Calculated properties

copper (Cu)
functional: optB88-vdW
density of electronic states g(E) within roughly 0.2 eV on either side of the Fermi level: 0.287 states/eV per atom
average Fermi velocity: 11.47 10⁵ m/s
Voigt–Reuss–Hill shear modulus: 57.89 GPa
Young's modulus (Voigt–Reuss–Hill average): 154.9 GPa
second-order elastic constant C11: 199.5 GPa
second-order elastic constant C12: 139.7 GPa
observed: shear modulus 45 GPa (approximate), Young's modulus 120 GPa (hard drawn), C11 168.3 GPa (fcc), C12 121.4 GPa (single crystal, 300 K)

BaAgNaSe₂ (space group #67)
functional: DFT (PBEsol)
bulk modulus: 38 GPa

Mg₃RuPd₂Si₃ (space group #189)
functional: DFT (PBEsol)
atomic volume: 15 Å3/atom

CrCu2 (space group I4/mmm)
functional: MS2
remark: not the ground state; doubtful
formation energy from the elements: 0.3 eV atom⁻¹

In₂ZrC (space group #194)
functional: BEEF-vdW
atomic volume: 19 Å3/atom

WMnFeZn (space group #216)
functional: AM05
net magnetic moment μ: 0.2 μB/atom

36H-silicon carbide, -1.5% biaxial strain in the (0001) plane
functional: GFN1-xTB (tight binding)
theoretical minimum vertical band gap: 2.923 eV
observed: unstrained SiC (3C, F-43m): smallest direct gap 6.0 eV (298 K)

HfNbAg (space group #107)
functional: DFT (PBEsol)
ρ: 11.46 g/cm³
mean distance to the closest neighbouring atom: 2.887 Å
unit cell dimension a: 2.887 Å
lattice constant c: 13.19 Å
mean bond length between the Nb site and its 12 nearest neighbours: 2.951 Å

LaZnAl₂Ga (space group #107)
functional: PET-OMAD-S (machine-learned potential)
formation energy from the elements: -0.4 eV atom⁻¹

ScAgCd₂ (space group #225)
functional: hybrid DFT (HSE06)
theoretical bandgap energy: 0.0 eV

V₅Pd (space group #123), +1.6% biaxial strain in the (001) plane, other dimensions held
functional: DFT (PBEsol)
density of electronic states g(E) within roughly 0.2 eV on either side of the Fermi level: 1.143 states/eV per atom
E(ε) − E(0): 8.740 meV atom⁻¹
mean biaxial stress (tension positive): 6.730 GPa

rutile tantalum dioxide, +0.75% uniaxial strain along [100]
functional: v2-sregTM
density of electronic states g(E) within roughly 0.2 eV on either side of the Fermi level: 0.376 states/eV per atom

silicon (Si) (space group #12), +1.2% biaxial strain in the (010) plane
functional: hybrid DFT (HSE06)
effective mass of electrons: 0.29 m_0
observed: unstrained Si (phase not stated): electron mass 0.19 m_e (light electrons (smaller of two masses))

Ta3B4 (space group Immm), -1.5% uniaxial strain along [001]
functional: DFT (r2SCAN)
atomic volume: 10 Å3/atom
observed: unstrained Ta3B4 (Immm): volume 10.30 Å³/atom (diffraction)

LaGa₂Sb (space group #123)
functional: hybrid DFT (HSE06)
theoretical bandgap energy: 0.0 eV

Mn2CoNi9 (space group P4/mmm)
functional: AM05+SOC
net magnetic moment μ: 1.2 μB/atom

Hf₄N₃ (space group #166), +3% biaxial strain in the (0001) plane
functional: WC
density of electronic states g(E) within roughly 0.2 eV on either side of the Fermi level: 0.362 states/eV per atom

W₂HfS₅Te (space group #8)
functional: PET-MAD-S 1.6+D3(BJ) (machine-learned potential)
remark: without LO-TO splitting
top zone-centre optical mode: 408 cm⁻¹

NiZnSi₆N₆ (space group #225)
functional: hybrid DFT (HSE06)
theoretical bandgap energy: 1.4 eV

rhombohedral BiAlO₃
functional: DFT (PBEsol)
bulk modulus: 141 GPa

ZnCu₇ (space group #225)
functional: BEEF-vdW
bulk modulus: 116 GPa

2H delafossite silver aluminate, +2.25% shear strain between [0001] and [11-20]
functional: hybrid DFT (HSE06)
theoretical minimum vertical band gap: 4.206 eV
E(ε) − E(0): 0.322 meV atom⁻¹
τ: 0.377 GPa

C₁₆H₂₈CuN₂O₂ (space group #15), -0.75% biaxial strain in the (100) plane
functional: HSE06+D3
remark: doubtful
hole effective mass m_h* harmonically averaged over directions: 5.393 m_0

NbW₃S₄Se₄ (space group #44), +1% uniaxial strain along [001]
functional: r2SCAN+D3(BJ)
maximum first-shell Nb–neighbour separation r_max: 2.565 Å
average strain perpendicular to the loading direction: -0.172 %